Simulation summary

| crystal | symmetry | measured | method | remark | result |
|---|---|---|---|---|---|
| orthorhombic MgCoZn | Imma, #74 | - | DFT-r2SCAN | - | maximum local magnetic moment 1.53 μ_B; magnetisation μ_0M 0.00 T; absolute spin polarisation at the Fermi level 0.0 %; energy by which FM order is favored over the best competing order -5 meV per magnetic atom |
| orthorhombic LiCoF4 | Pnc2, #30 | LiCoF4 (P21/c): ordered moment 3.62 μB (for Co, at 2 K, by neutron diffraction, on a powder) | r2SCAN+U | - | maximum local magnetic moment 3.08 μ_B; magnetisation μ_0M 0.00 T; energy by which FM order is favored over the best competing order -48 meV per magnetic atom |
| hexagonal Cr2Be3Si | P63/mmc, #194 | - | DFT-r2SCAN | - | maximum local magnetic moment 2.21 μ_B; magnetisation μ_0M 0.00 T; absolute spin polarisation at the Fermi level 0.0 %; energy by which FM order is favored over the best competing order -69 meV per magnetic atom |
| Ti2OCl | P-3m1 | - | r2SCAN+rVV10 | - | maximum local magnetic moment 0.78 μ_B; magnetisation μ_0M 0.00 T; absolute spin polarisation at the Fermi level 0.0 %; energy by which FM order is favored over the best competing order -51 meV per magnetic atom |
| rhombohedral Mn2ScNbO6 | R3, #146 | - | r2SCAN+U | - | maximum local magnetic moment 4.19 μ_B; magnetisation μ_0M 0.00 T; energy by which FM order is favored over the best competing order -26 meV per magnetic atom |
| rhombohedral AlCrO3 | R-3, #148 | - | DFT-r2SCAN | - | maximum local magnetic moment 2.38 μ_B; magnetisation μ_0M 0.00 T; energy by which FM order is favored over the best competing order -97 meV per magnetic atom |
| monoclinic Sr2Cr3CoAs4 | C2/m, #12 | - | DFT-r2SCAN | - | maximum local magnetic moment 3.46 μ_B; magnetisation μ_0M 0.47 T; absolute spin polarisation at the Fermi level 100 %; energy by which FM order is favored over the best competing order -44 meV per magnetic atom |
| (ClO2)OsF6 | Pmmn | - | r2SCAN+rVV10 | - | maximum local magnetic moment 1.32 μ_B; magnetisation μ_0M 0.00 T; energy by which FM order is favored over the best competing order -2 meV per magnetic atom |
| cubic Ac2MnPdO6 | Fm-3m, #225 | - | DFT-HSE06 | - | maximum local magnetic moment 3.20 μ_B; magnetisation μ_0M 0.05 T; energy by which FM order is favored over the best competing order -228 meV per magnetic atom |
| Ag3Pd5O12 | Immm | - | DFT-r2SCAN | - | maximum local magnetic moment 0.24 μ_B; magnetisation μ_0M 0.04 T; absolute spin polarisation at the Fermi level 55 %; energy by which FM order is favored over the best competing order 4 meV per magnetic atom |
| L21 CeCu2In | - | ordered moment 0.1 μB (for Ce) | DFT-PBE | - | maximum local magnetic moment 0.46 μ_B; magnetisation μ_0M 0.08 T; absolute spin polarisation at the Fermi level 50 %; energy by which FM order is favored over the best competing order 6 meV per magnetic atom |
| VMoCr2Ge | R3m | - | DFT-r2SCAN | - | maximum local magnetic moment 2.14 μ_B; magnetisation μ_0M 0.00 T; absolute spin polarisation at the Fermi level 0.0 % |
| monoclinic KFeCl4 | C2, #5 | - | r2SCAN+U+rVV10 | - | maximum local magnetic moment 3.89 μ_B; magnetisation μ_0M 0.00 T; energy by which FM order is favored over the best competing order -5 meV per magnetic atom |
| tetragonal Mn6FeCo3 | P4/nmm, #129 | - | DFT-r2SCAN | - | maximum local magnetic moment 3.74 μ_B; magnetisation μ_0M 0.00 T; absolute spin polarisation at the Fermi level 0.0 %; energy by which FM order is favored over the best competing order -131 meV per magnetic atom |
| orthorhombic GdPt3Cd4 | Immm, #71 | - | DFT-r2SCAN | the magnetic order is undecided | maximum local magnetic moment 7.04 μ_B; magnetisation μ_0M 0.52 T; absolute spin polarisation at the Fermi level 8 %; energy by which FM order is favored over the best competing order 1 meV per magnetic atom |
| BaGd2P2 | I4/mmm | - | DFT-r2SCAN | - | maximum local magnetic moment 7.10 μ_B; magnetisation μ_0M 0.00 T; absolute spin polarisation at the Fermi level 0.0 %; energy by which FM order is favored over the best competing order -7 meV per magnetic atom |
| Mg2Mn2AsBr5 | P-3m1 | - | r2SCAN+U+rVV10 | the magnetic order is undecided | maximum local magnetic moment 4.59 μ_B; magnetisation μ_0M 0.00 T |
| monoclinic BaFeSi2O6 | C2/c, #15 | - | r2SCAN+U | - | maximum local magnetic moment 3.52 μ_B; magnetisation μ_0M 0.00 T; energy by which FM order is favored over the best competing order -1 meV per magnetic atom |
| Ca2FeReO6 | P21/c | ordered moment 4 μB (for Fe, give or take 0.2, in one of two coexisting monoclinic phases, at 2 K, by neutron diffraction, on a powder), saturation moment per atom 0.312 μB (polycrystal, 4 K, extraction magnetometry at 30 T) | DFT-r2SCAN | - | maximum local magnetic moment 3.73 μ_B; magnetisation μ_0M 0.31 T; absolute spin polarisation at the Fermi level 100 %; energy by which FM order is favored over the best competing order 28 meV per magnetic atom |
| hexagonal TiTa2WN4 | P-6m2, #187 | - | DFT-r2SCAN | the magnetic order is undecided | maximum local magnetic moment 0.22 μ_B; magnetisation μ_0M 0.00 T; absolute spin polarisation at the Fermi level 0.0 %; energy by which FM order is favored over the best competing order -2 meV per magnetic atom |
| triclinic V3O7 | P1, #1 | - | DFT-r2SCAN | the magnetic order is undecided | maximum local magnetic moment 0.73 μ_B; magnetisation μ_0M 0.09 T; energy by which FM order is favored over the best competing order 1 meV per magnetic atom |
| trigonal MnOs2O6 | P321, #150 | - | DFT-r2SCAN | - | maximum local magnetic moment 3.71 μ_B; magnetisation μ_0M 0.12 T; absolute spin polarisation at the Fermi level 100 %; energy by which FM order is favored over the best competing order -69 meV per magnetic atom |
| cubic ScV2Sb | Fm-3m, #225 | - | DFT-r2SCAN | - | maximum local magnetic moment 2.73 μ_B; magnetisation μ_0M 0.00 T; energy by which FM order is favored over the best competing order -482.9 meV per magnetic atom |
| Li3MnAgAs2 | I212121 | - | DFT-r2SCAN | - | maximum local magnetic moment 4.08 μ_B; magnetisation μ_0M 0.00 T; energy by which FM order is favored over the best competing order -146 meV per magnetic atom |